Within GGA-PBEsol, Lu2TaNbSe8 (space group C2) is found to have a D(E) averaged from about 0.4 eV below to about 0.4 eV above EF of 0.151 states/eV per atom, a Hill shear modulus of 30.00 GPa, a Hill-averaged Young's modulus of 78.81 GPa, a highest zone-center phonon frequency of the computed cell of 274.7 cm^-1, an E_mix (ref. LuNbSe4 and LuTaSe4, both C2/c) of -0.203 meV per atom and a VRH Poisson's ratio of 0.313.

AgPtCuAl (space group Pmmm, #47) was studied in r2SCAN meta-GGA, where its D(E) averaged from about 0.4 eV below to about 0.4 eV above EF equals 0.336 states/eV per atom and its highest zone-center phonon frequency of the computed cell equals 263.4 cm^-1.

W2O3 (space group R-3c, #167) was studied in vdW-DF2, where its D(E) averaged from about 0.4 eV below to about 0.4 eV above EF equals 0.114 states/eV per atom.

Within DFT-LDA, In4Ga2N3As3 (space group P3m1) is found to have a D(E) averaged from about 0.4 eV below to about 0.4 eV above EF of 0.135 states/eV per atom.

Mg2LaYZn4In2 (space group C222, #21) was studied in rev-vdW-DF2, where its D(E) averaged from about 0.4 eV below to about 0.4 eV above EF equals 0.538 states/eV per atom and its E_mix (ref. MgLaZn2In and MgYZn2In, both I-4m2) equals 2.410 meV per atom.

Within r2SCAN+SOC, CaYIrRh3 (space group R3m) is found to have a D(E) averaged from about 0.4 eV below to about 0.4 eV above EF of 0.767 states/eV per atom and an E_mix (ref. CaYIr4 and CaYRh4, both F-43m) of -5.577 meV per atom.

Within HSE06 hybrid DFT, Sr2LaFe3O9 (space group P-3m1, #164) is found to have a D(E) averaged from about 0.4 eV below to about 0.4 eV above EF of 0.082 states/eV per atom, a spin polarization ratio near the Fermi energy of 99.99 % and a maximum site-projected spin moment of 3.840 μB. Experiment gives Sr2LaFe3O9 (P-3c1) an ordered moment of 3.28 μB (for Fe, 5 K, neutron powder diffraction).

Within r2SCAN meta-GGA, V2HfWS8 (space group Pmm2, #25) (on the lattice of V2TiWS8) is found to have a D(E) averaged from about 0.4 eV below to about 0.4 eV above EF of 0.330 states/eV per atom, a spin polarization ratio near the Fermi energy of 25.72 % and a maximum site-projected spin moment of 0.919 μB.

Within HSE06 hybrid DFT, Hf2TiZr6Ag3 (space group Cmmm) (+1.5% biaxial strain in the (001) plane) is found to have a D(E) averaged from about 0.4 eV below to about 0.4 eV above EF of 0.697 states/eV per atom, an E(ε) − E(0) of 3.415 meV per atom and an average in-plane stress (tensile positive) of 1.789 GPa.

Within r2SCAN+SOC, Sn7Ge4Si (space group P3m1, #156) is found to have a D(E) averaged from about 0.4 eV below to about 0.4 eV above EF of 0.094 states/eV per atom.

Within r2SCAN meta-GGA, TaPO (space group P21/c, #14) is found to have a D(E) averaged from about 0.4 eV below to about 0.4 eV above EF of 0.318 states/eV per atom.

Hf2Nb7 (space group C2/m, #12) was studied in rev-vdW-DF2, where its D(E) averaged from about 0.4 eV below to about 0.4 eV above EF equals 1.376 states/eV per atom.

Sc2NbPt6Ni3 (space group C2/m, #12) was studied in vdW-DF-cx, where its D(E) averaged from about 0.4 eV below to about 0.4 eV above EF equals 0.510 states/eV per atom.

Within r2SCAN+rVV10, Ti6W3NiPd2 (space group Immm, #71) is found to have a D(E) averaged from about 0.4 eV below to about 0.4 eV above EF of 0.551 states/eV per atom and an E_mix (ref. Ti2WNi and Ti2WPd, both Fm-3m) of 1.486 meV per atom.

ReTiMo2Te8 (space group Pmm2, #25) was studied in r2SCAN meta-GGA, where its D(E) averaged from about 0.4 eV below to about 0.4 eV above EF equals 0.475 states/eV per atom, its spin polarization ratio near the Fermi energy equals 9.60 % and its maximum site-projected spin moment equals 0.544 μB.

Within r2SCAN+SOC, TaPbSe2 (space group P-6m2) is found to have a D(E) averaged from about 0.4 eV below to about 0.4 eV above EF of 0.416 states/eV per atom.

Within GGA-PBEsol, Pd6CuNiZn4 (space group I4/mmm, #139) is found to have a D(E) averaged from about 0.4 eV below to about 0.4 eV above EF of 0.612 states/eV per atom, a highest zone-center phonon frequency of the computed cell of 235.2 cm^-1 and an E_mix (ref. Pd3CuZn2 and Pd3NiZn2, both P4/mmm) of -0.510 meV per atom.

Within HSE03, MoWNb2S4Se4 (space group Pmm2) is found to have a D(E) averaged from about 0.4 eV below to about 0.4 eV above EF of 0.389 states/eV per atom.

IrGa2 (space group Immm, #71) was studied in MS2, where its D(E) averaged from about 0.4 eV below to about 0.4 eV above EF equals 0.412 states/eV per atom.

Pb2GeSiSe8 (space group C2/m) was studied in r2SCAN+rVV10, where its D(E) averaged from about 0.4 eV below to about 0.4 eV above EF equals 0.272 states/eV per atom.

Nb4Rh4Sn3Sb (space group P-43m, #215) was studied in r2SCAN+rVV10, where its D(E) averaged from about 0.4 eV below to about 0.4 eV above EF equals 0.864 states/eV per atom.

VPd2Au (space group Fmmm, #69) was studied in BLYP, where its D(E) averaged from about 0.4 eV below to about 0.4 eV above EF equals 0.802 states/eV per atom and its maximum site-projected spin moment equals 1.505 μB.

Within r2SCAN meta-GGA, Mn2GaSi (space group Cmmm, #65) is found to have a D(E) averaged from about 0.4 eV below to about 0.4 eV above EF of 0.437 states/eV per atom, a spin polarization ratio near the Fermi energy of -11.91 % and a maximum site-projected spin moment of 2.627 μB.

Nb5Mo3C4 (space group Cm) was studied in DFT-LDA, where its D(E) averaged from about 0.4 eV below to about 0.4 eV above EF equals 0.447 states/eV per atom.